Simulation summary

With r2SCAN+U+rVV10, we obtain for Br3 K1 V1 (space group R-3c, #167) a total magnetic moment per atom of 0.00 μB/atom.

Calculations on Br1 I1 N2 O6 (space group P1, #1) with r2SCAN+D4 yield a total magnetic moment per atom of 0.00 μB/atom.

Calculations on Cu3 P1 S1 Se3 (space group Pmn2_1, #31) with HSE06 yield a calculated minimum direct band gap of 1.46 eV.

Calculations on TiVMn (space group Imma) with r2SCAN yield a volume per atom of 14.4 Å³/atom.

With r2SCAN+rVV10, we obtain for Se3 Sn1 Zr1 (space group P3m1, #156) a density of 5.40 g cm⁻³, a formation energy with respect to competing phases of 46 meV atom⁻¹ and an E_coh per atom of 4.60 eV/atom.

With PBE, we obtain for Li2 Pd1 (space group P6/mmm, #191) a volume per atom of 14.1 Å³/atom. When it is measured, the volume is 14.09 Å³/atom (diffraction).

Calculations on Ca2Ag(PO4)2 (space group P-1) with r2SCAN yield a density of 3.60 g cm⁻³, a formation energy with respect to competing phases of 17 meV atom⁻¹ and an E_coh per atom of 5.36 eV/atom.

Calculations on B1 O4 Ta1 (space group I4_1/a, #88) with r2SCANh yield a ΔEf of -2.74 eV/atom.

With r2SCAN, we obtain for Li1 Mn1 Pd1 Sn1 (space group F-43m, #216) a max. atomic moment of 4.16 Bohr magnetons, a magnetisation μ0M of 0.76 T, a magnitude of the spin polarisation P at the Fermi energy of 21 % and a ferromagnetic stabilization energy relative to the lowest competing magnetic order of 102 meV per magnetic atom.

Calculations on Cl1 Pd1 S1 (space group C2/m, #12) with r2SCAN+rVV10 yield a ΔEf of -0.55 eV/atom.

With r2SCAN+rVV10, we obtain for Cl7 Co1 K1 Ta1 (space group P4_2/mmc, #131) (remark: the magnetic order is undecided) a max. atomic moment of 2.53 Bohr magnetons, a magnetisation μ0M of 0.18 T and a magnitude of the spin polarisation P at the Fermi energy of 20 %.

Calculations on F6 Hg2 K1 Ta1 (space group Fm-3m, #225) with r2SCAN yield a ΔEf of -2.73 eV/atom.